Simulation summary

HfZrTiN3 (P3m1) (+2.25% biaxial strain in the (0001) plane) was studied in AM05, where its DOS within ~0.2 eV of EF equals 0.346 states/eV per atom.
Within PBEsol, TaNi2 (I4/mmm) (at 10 GPa) is found to have a DOS within ~0.2 eV of EF of 0.438 states/eV per atom and an average band velocity magnitude at EF of 4.212 10⁵ m/s.
Within PBEsol, MoP (P6_3/mmc, no. 194) is found to have a DOS within ~0.2 eV of EF of 0.975 states/eV per atom and a relative energy E_rel vs. the WC-type polymorph of 675.7 meV per atom.
HfWSe5 (I4mm) was studied in PBEsol, where its DOS within ~0.2 eV of EF equals 0.577 states/eV per atom.
IrPtO4 (P-3m1, no. 164) (+1.6% (0001) biaxial strain) was studied in PBEsol, where its DOS within ~0.2 eV of EF equals 0.460 states/eV per atom.
Within PBE, TaNbCN (P3m1, no. 156) is found to have a DOS within ~0.2 eV of EF of 0.521 states/eV per atom and an average band velocity magnitude at EF of 3.655 10⁵ m/s.
TiMoN (I4_1md, no. 109) (-1.6% (001) biaxial strain) was studied in LDA, where its DOS within ~0.2 eV of EF equals 0.886 states/eV per atom.
BaAu3Ga4 (P4/mmm, no. 123) was studied in PBE, where its DOS within ~0.2 eV of EF equals 0.426 states/eV per atom.
Within LAK, MnCo2Ge (Fm-3m, no. 225) is found to have a DOS within ~0.2 eV of EF of 0.336 states/eV per atom, an average band velocity magnitude at EF of 5.475 10⁵ m/s, a spin polarization P close to the Fermi level of 49.15 % and a maximum local spin moment of 3.282 μB. In experiments on it, the ordered moment is 3.25 μB (for Mn, XMCD).
Within LDA, murashkoite (FeP) (+2% (001) biaxial strain) (remark: not the ground state) is found to have a DOS within ~0.2 eV of EF of 0.560 states/eV per atom, a spin polarization P close to the Fermi level of -53.48 % and a maximum local spin moment of 0.461 μB. Measurements on unstrained FeP (MnP-type orthorhombic, helimagnetic, Pnma) find an ordered moment of 0.46 μB (for Fe, neutron diffraction).
Sc2Ni2N3Cl3 (P-6m2) was studied in revPBE (remark: doubtful), where its DOS within ~0.2 eV of EF equals 0.317 states/eV per atom and its spin polarization P close to the Fermi level equals -0.49 %.
MnFe7 (Cmmm, no. 65) (+1% (010) biaxial strain) was studied in RPBE, where its DOS within ~0.2 eV of EF equals 0.971 states/eV per atom, its spin polarization P close to the Fermi level equals 45.53 % and its maximum local spin moment equals 2.267 μB.
Within r2SCAN, MoFe2B4 (Immm) (+2.25% biaxial strain in the (100) plane) is found to have a DOS within ~0.2 eV of EF of 0.513 states/eV per atom, a spin polarization P close to the Fermi level of -20.27 % and a maximum local spin moment of 1.580 μB.
A freestanding sheet of SbVSe4 was studied in PBE, where its DOS within ~0.2 eV of EF equals 0.599 states/eV per atom and its maximum local spin moment equals 0.873 μB.
Within r2SCAN, SrPbGe2O6 (P4/mmm) (+2.25% uniaxial strain along [001], other dimensions held) is found to have a DOS within ~0.2 eV of EF of 0.005 states/eV per atom, a strain energy of 5.164 meV per atom and a uniaxial stress (+ tensile, − compressive) of 6.691 GPa.
Within LDA, ordered EuHg0.5Cd0.5 (Fm-3m, no. 225) (using the Eu2HgIn cell parameters) (remark: doubtful) is found to have a DOS within ~0.2 eV of EF of 0.673 states/eV per atom and a spin polarization P close to the Fermi level of 2.38 %.
Sn4C3Ge (P3m1, no. 156) was studied in r2SCAN, where its DOS within ~0.2 eV of EF equals 0.218 states/eV per atom.
Within LDA, ZnSiN2 (P-6m2, no. 187) is found to have a DOS within ~0.2 eV of EF of 0.266 states/eV per atom and an average band velocity magnitude at EF of 5.455 10⁵ m/s.
HfZrB2 (Pmc21) was studied in PBEsol, where its DOS within ~0.2 eV of EF equals 0.554 states/eV per atom.
RhTe (F-43m, no. 216) was studied in PBE, where its DOS within ~0.2 eV of EF equals 0.966 states/eV per atom, its average band velocity magnitude at EF equals 6.050 10⁵ m/s and its structural energy difference relative to the P63/mmc form equals 259.4 meV per atom.
Within LDA, ordered SnSSe0.5Te0.5 (P3m1, no. 156) is found to have a DOS within ~0.2 eV of EF of 0.244 states/eV per atom.
Cd2Bi (P6/mmm, no. 191) was studied in r2SCAN, where its DOS within ~0.2 eV of EF equals 0.441 states/eV per atom and its average band velocity magnitude at EF equals 9.930 10⁵ m/s.
FePt2Ni (P4/mmm) (+0.75% shear strain between [100] and [001]) was studied in LDA, where its DOS within ~0.2 eV of EF equals 0.937 states/eV per atom, its average band velocity magnitude at EF equals 3.317 10⁵ m/s, its spin polarization P close to the Fermi level equals -52.56 %, its maximum local spin moment equals 2.991 μB, its strain energy equals 0.296 meV per atom and its stress in shear equals 0.967 GPa.
Within PBEsol, ZnSn (I-4m2, no. 119) is found to have a DOS within ~0.2 eV of EF of 0.517 states/eV per atom and an average band velocity magnitude at EF of 12.29 10⁵ m/s.